{"compound": "WSiC₂", "space_group": "P6₃mc, #186", "system": "cell parameters taken from TiSiC₂", "method": "MACE-MPA-0 (machine-learned potential)", "remark": "without LO-TO splitting", "top optical phonon [cm⁻¹]": 620}
{"compound": "NiFe₃Na₃O₈", "space_group": "R-3m, #166", "method": "CHGNet 0.3.0 (machine-learned potential)", "remark": "without LO-TO splitting", "top optical phonon [cm⁻¹]": 432}
{"compound": "LuLaO₃", "space_group": "P6₃/mmc, #194", "method": "MACE-MPA-0 (machine-learned potential)", "remark": "without LO-TO splitting", "top optical phonon [cm⁻¹]": 576}
{"compound": "CuAu-ordered GaAlAs₂", "space_group": "P-4m2, #115", "method": "PET-OMat-S (machine-learned potential)", "remark": "without LO-TO splitting", "top optical phonon [cm⁻¹]": 358}
{"compound": "NiZn2Te3", "space_group": "Imm2", "method": "MACE-MPA-0 (machine-learned potential)", "remark": "without LO-TO splitting", "top optical phonon [cm⁻¹]": 207}
{"compound": "wurtzite CdTe", "system": "(0001) in-plane biaxial strain of +1.6%, no out-of-plane cell relaxation", "method": "SevenNet-l3i5+D3(BJ) (machine-learned potential)", "remark": "without LO-TO splitting", "top optical phonon [cm⁻¹]": 137, "experimental value": "unstrained CdTe (F-43m): highest zone-centre phonon 141 cm⁻¹ (Raman scattering)"}
{"compound": "In₄TeSeS₂", "space_group": "P3m1, #156", "method": "PET-MAD-S 1.6+D3(BJ) (machine-learned potential)", "remark": "without LO-TO splitting", "top optical phonon [cm⁻¹]": 279}
{"compound": "1T-TiSe₂", "system": "+0.75% equibiaxial strain in (0001)", "method": "PBE+D3(BJ)", "remark": "without LO-TO splitting", "top optical phonon [cm⁻¹]": 308}
{"compound": "SnFe₄Si₃", "space_group": "R3, #146", "method": "PET-OMat-S (machine-learned potential)", "remark": "without LO-TO splitting", "top optical phonon [cm⁻¹]": 412}
{"compound": "zinc-blende GaSb", "space_group": "F-43m", "system": "-2% biaxial strain in the (001) plane", "method": "PBE", "remark": "without LO-TO splitting", "top optical phonon [cm⁻¹]": 217, "experimental value": "GaSb (F-43m): highest zone-centre phonon 226 cm⁻¹ (by Raman scattering, on a bulk sample)"}
{"compound": "Y₃Si₂F", "space_group": "P-4m2, #115", "method": "PET-MAD-S 1.6 (machine-learned potential)", "remark": "without LO-TO splitting", "top optical phonon [cm⁻¹]": 337}
{"compound": "Li4NaF5", "space_group": "I4/mmm", "method": "PBEsol", "remark": "without LO-TO splitting", "top optical phonon [cm⁻¹]": 592}
{"compound": "Li2PbSnTe4", "space_group": "I-4", "method": "PBEsol", "remark": "without LO-TO splitting", "top optical phonon [cm⁻¹]": 331}
{"compound": "KLiTa2O6", "space_group": "R3", "method": "SevenNet-l3i5 (machine-learned potential)", "remark": "without LO-TO splitting", "top optical phonon [cm⁻¹]": 745}
{"compound": "Li2AgCd", "space_group": "F-43m", "method": "PBEsol+D3(BJ)", "remark": "without LO-TO splitting", "top optical phonon [cm⁻¹]": 379}
{"compound": "antiperovskite PbCa₃O", "space_group": "Pm-3m, #221", "system": "uniaxial strain ε = +2% along [110]", "method": "AM05", "remark": "without LO-TO splitting", "top optical phonon [cm⁻¹]": 290}
{"compound": "CSi₅", "space_group": "I-4m2, #119", "method": "PET-OMat-S (machine-learned potential)", "remark": "without LO-TO splitting", "top optical phonon [cm⁻¹]": 593}
{"compound": "Al₄P₂AsSb", "space_group": "P-42m, #111", "system": "uniaxial strain ε = -1.2% along [110]", "method": "GFN1-xTB (tight binding)", "remark": "without LO-TO splitting", "top optical phonon [cm⁻¹]": 399}
{"compound": "Al₂YLaO₆", "space_group": "R32, #155", "system": "uniaxial strain ε = +2.4% along [11-20]", "method": "r2SCAN+D3(BJ)", "remark": "without LO-TO splitting", "top optical phonon [cm⁻¹]": 764}
{"compound": "γ-P₃N₅", "system": "-2.4% equibiaxial strain in (001)", "method": "PBEsol", "remark": "without LO-TO splitting", "top optical phonon [cm⁻¹]": 1183}
{"compound": "Hg₂SeTe", "space_group": "P3m1, #156", "method": "PBE", "remark": "without LO-TO splitting", "top optical phonon [cm⁻¹]": 149}
{"compound": "NiFeMn₂", "space_group": "P4/mmm, #123", "method": "SevenNet-l3i5 (machine-learned potential)", "remark": "doubtful: it relaxed to a cell whose proportions differ from the given one's by over 8%; without LO-TO splitting", "top optical phonon [cm⁻¹]": 247}
{"compound": "WMo3S8", "space_group": "Imm2", "method": "GFN1-xTB (tight binding)", "remark": "doubtful: it relaxed to a cell whose proportions differ from the given one's by over 8%; without LO-TO splitting", "top optical phonon [cm⁻¹]": 429}
{"compound": "ZnHgS₂", "space_group": "P3m1, #156", "system": "-1% equibiaxial strain in (10-10)", "method": "Stillinger-Weber (force field)", "remark": "without LO-TO splitting", "top optical phonon [cm⁻¹]": 457}
{"compound": "L12 Ni₃Pt", "space_group": "Pm-3m, #221", "system": "pressure: 8 GPa", "method": "PET-OMat-S (machine-learned potential)", "remark": "without LO-TO splitting", "top optical phonon [cm⁻¹]": 276}
{"compound": "BiSbSe₂Te", "system": "atomically thin sheet, biaxial strain ε∥ = +1%", "method": "PBEsol", "remark": "without LO-TO splitting", "top optical phonon [cm⁻¹]": 183}
{"compound": "NiVGeSi", "space_group": "Pm, #6", "method": "SevenNet-0 (machine-learned potential)", "remark": "without LO-TO splitting", "top optical phonon [cm⁻¹]": 396}
{"compound": "InAg", "space_group": "P-6m2, #187", "system": "uniaxial strain ε = +2.25% along [11-20]", "method": "PBE", "remark": "without LO-TO splitting", "top optical phonon [cm⁻¹]": 138}
{"compound": "Ti₂BiNaO₆", "space_group": "P4mm, #99", "method": "PW91", "remark": "doubtful: it relaxed to a cell whose proportions differ from the given one's by over 8%; without LO-TO splitting", "top optical phonon [cm⁻¹]": 774}
{"compound": "Sn2HfGeP4", "space_group": "Cm", "method": "MACE-MPA-0 (machine-learned potential)", "remark": "without LO-TO splitting", "top optical phonon [cm⁻¹]": 394}
{"compound": "cubic BiF₃", "method": "PET-OMAD-S (machine-learned potential)", "remark": "without LO-TO splitting", "top optical phonon [cm⁻¹]": 345}
{"compound": "VNbWSi₆", "space_group": "P2, #3", "method": "SevenNet-l3i5 (machine-learned potential)", "remark": "without LO-TO splitting", "top optical phonon [cm⁻¹]": 381}